Calculations on Ni₇AuIn₄ in #10 with MACE-MPA-0 (machine-learned potential) yield an energy of formation of -0.1 eV/atom.

With PET-OMat-S (machine-learned potential), we obtain for In₂GaAs₂Sb in #8 an energy of formation of -0.2 eV/atom.

With r²SCAN+D3(BJ), we obtain for In2AlN2Sb in P3m1 (remark: doubtful: it includes the strain energy of another functional's geometry) an energy of formation of -0.3 eV/atom.

Calculations on ThNi5 in P6/mmm with optB86b-vdW (remark: doubtful: it includes the strain energy of another functional's geometry) yield an energy of formation of -0.4 eV/atom. When it is measured, the formation enthalpy is -208.8 kJ/mol (high-temperature direct synthesis calorimetry).

Calculations on ScGa₃C in #221 with LDA yield an energy of formation of 0.5 eV/atom.

With r²SCAN, we obtain for Ba2HgGa2O6 in R-3m (remark: doubtful: it includes the strain energy of another functional's geometry) an energy of formation of -1.9 eV/atom.

With LDA, we obtain for SrIn2Al2 in Imm2 an energy of formation of -0.3 eV/atom.

With LDA, we obtain for Pb₃Zn₃TeS₂Se₃ in #157 an energy of formation of -0.4 eV/atom.

Calculations on Ga5AlN3Sb3 in R3 with PBE yield an energy of formation of 0.1 eV/atom.

With PBEsol, we obtain for InTlBi₂ in #156 an energy of formation of 0.2 eV/atom.

Calculations on Mn5Pt3Ni2 in P4/mmm with AM05 (remark: doubtful: it includes the strain energy of another functional's geometry) yield an energy of formation of -0.1 eV/atom.

Calculations on Zr3TiO8 in R-3m with SevenNet-0 (machine-learned potential) yield an energy of formation of -3.2 eV/atom.

Calculations on BaFe2TiO6 in R3 with PBEsol yield an energy of formation of -2.2 eV/atom.

With PBE, we obtain for ordered Sn₀.₂Si₀.₈C in #160 (remark: doubtful: it includes the strain energy of another functional's geometry) an energy of formation of 0.1 eV/atom.

With PBE, we obtain for Hg₂PbP₂ in #63 (remark: doubtful: it includes the strain energy of another functional's geometry) an energy of formation of 0.1 eV/atom.

With PET-MAD-S 1.6 (machine-learned potential), we obtain for HfTiSn2S8 in C2/m an energy of formation of -1.1 eV/atom.